Computed values

compound	space group	case	theory	remark	resistivity at 300 K [μΩ cm]	experimental value
BaNi3Li2	No. 191	-	r²SCAN	-	30.9	-
L12 Pt3In	-	-	PBEsol	-	20.0	-
zirconium disilicide	No. 181	in the TaSi2 lattice	PBEsol	-	22.3	unstrained ZrSi2 (Cmcm): resistivity 35 μΩ cm
HfNb2Pt	P42/mmc	on the lattice of TiNb2Pt	r²SCAN	-	31.4	-
PdTeSe	No. 156	-	PBEsol	-	19.9	-
RuRhGa2	Fm-3m	-	r²SCAN	-	4.3	-
BaSrPd2P2	P-3m1	-	PBEsol	-	36.0	-
Ti2LiAl3	No. 65	-	r²SCAN	-	16.2	-
WRu3	No. 221	-	r²SCAN	-	11.2	-
TaTi3Mo4	No. 47	-	r²SCAN	doubtful	40.1	-
YNi2Al	No. 194	-	PBEsol	-	13.7	-
CaCo2GeP	No. 107	in the SrCo2GeP lattice	r²SCAN	-	33.2	-
YNi2Zn	No. 194	-	PBEsol	-	18.1	-
ZrAuCuIn	No. 216	in the ZrIrCuIn lattice	PBEsol	-	23.8	-
PtNiSi	No. 131	-	r²SCAN	-	7.5	PtNiSi (P-62m): resistivity 273 μΩ cm (polycrystal, 300 K, four-probe)
TaPd2In	No. 123	-	PBEsol	-	19.1	-
Ta3Si4	No. 139	-	r²SCAN	-	15.4	-
Ti3MoRh2	No. 123	in the Ti3MoCu2 lattice	PBEsol	-	22.4	-
Ti4RuCu	No. 123	in the Ti4RuAg lattice	PBEsol	-	21.2	-
MgNbPd6	No. 123	-	PBEsol	-	17.2	-
W3Mo	Cmmm	-	PBEsol	-	5.8	-
molybdenum phosphide	No. 187	-	PBEsol	-	10.2	-
Mo4AlPt3	No. 38	-	PBEsol	-	44.2	-
WPt	Pmma	-	r²SCAN	-	16.2	-